Cu$_{2}$BaSe$_{2}$ (I4/mmm, No. 139) | DFT (r2SCAN) | calculated smallest direct gap: 0.693 eV; vs observed: Cu2BaSe2 (Pnma): band gap 1.8 eV (powder, 295 K, diffuse reflectance)
InGaN2 (P-4m2) | GW (G0W0 from PBE) | calculated smallest direct gap: 0.917 eV; vs observed: In0.5Ga0.5N (alloy, wurtzite, P63mc): band gap 1.75 eV (film, 295 K, optical absorption)
PtZrGe (F$\bar{4}$3m, No. 216), -3% uniaxial strain along [110], other dimensions held | HSE06@PBE | calculated smallest direct gap: 2.197 eV
strontiofluorite (strontium fluoride) | HSE06@PBE | calculated smallest direct gap: 9.175 eV